Task: estimate the PBE hop and exchange barriers with kinetic Monte Carlo result for Au/Pd(100) (ε = −2%, T = 330 K, F = 0.1 ML/s).
Answer: atoms incorporated in the seed via site exchange 0.0 %

Task: estimate the hybrid DFT (HSE06) result for NaGe2N3 (Cmc21).
Answer: calculated E_gap 0.77 eV

Task: estimate the DFT (r2SCAN) result for TiZrO4 (I-4m2).
Answer: total magnetic moment per atom 0.00 Bohr magnetons per atom

Task: estimate the DFT (r2SCAN) result for Li4S2O4 (I41/amd).
Answer: average volume per atom 13.6 A^3/atom

Task: estimate the BEEF-vdW result for MoTeO6 (R-3) (compare: mixture).
Answer: formation energy calculated with the BEEF-vdW functional -1.268 eV atom⁻¹, standard deviation σ_BEEF of the formation energy E_f 0.194 eV atom⁻¹, spread of ΔE = E − E(competing-phase mixture) 25 meV/atom and ensemble probability of stability against decomposition into its competing phases 0.0 %

Task: estimate the r²SCAN+rVV10 result for the (331) surface of NiSi2 (Fm-3m) (no spin).
Answer: γ_surf 1.46 J m⁻²

Q: What does PBEsol give for Si: the Si(001) surface with 1 Cl and 2 F added, and 1 Si removed, structure ce1566?
A: The energy referenced to the starting point is 0.02 eV.

Experiment gives Mo2Hf (Fd-3m) a formation enthalpy of -19.2 kJ/mol (powder, high-temperature direct synthesis calorimetry).
Task: estimate the DFT (PBE) result for MgCu2-type Mo2Hf.
Answer: enthalpy of formation -0.16 eV atom⁻¹

Task: estimate the DFT (PBE) result for the (103) surface of Pt2HgIn (I4/mmm).
Answer: electron work function 4.54 eV

Q: What does DFT (r2SCAN) give for Al2RaGe2 (P4/nmm)?
A: The average volume per atom is 24.0 A^3/atom.

Q: What does DFT (r2SCAN) give for Pd4As3Te2 (R3m)?
A: The average volume per atom is 20.5 A^3/atom.

Q: What does DFT (r2SCAN) give for RbSrPd4 (F-43m)?
A: The enthalpy of formation is -0.33 eV atom⁻¹.